First-principles data

PdMnSr4O6 (C2/m) by r2SCAN meta-GGA -> volume 15 Å3/atom
C (Fd-3m), -1.2% uniaxial strain along [111] by r2SCAN+D4 -> volume 6 Å3/atom; vs lab value: unstrained C (Fd-3m): volume 5.67 Å³/atom (diffraction)